WSeTe, 2D sheet, +3% biaxial strain in its plane / DFT-PBE (remark: doubtful) / VBM depth below vacuum 4.62 eV
GaLuGe in P-6m2 / DFT-r2SCAN / mean density of states in a window of roughly ±0.2 eV centred on E_F 0.273 states/eV per atom / Fermi velocity averaged over the Fermi surface 6.411 10⁵ m/s
HfGeSi4N8 in Pm / DFT-HSE06 / computed E_gap 4.18 eV
Cr2F5 in C2/c, spins ferromagnetic / DFT-PBE / unit cell dimension a 8.090 angstrom / b lattice parameter 7.506 angstrom / c-axis length 7.208 angstrom / theoretical density 3.534 g cm⁻³ / average nearest-neighbour interatomic distance 1.939 angstrom / interaxial angle β in the conventional cell 121.3 deg; vs lab value: Cr2F5 (C2/c): a = 7.773, b = 7.54, c = 7.44 Å (single crystal, 295 K, single-crystal diffraction, on the paper's own axes)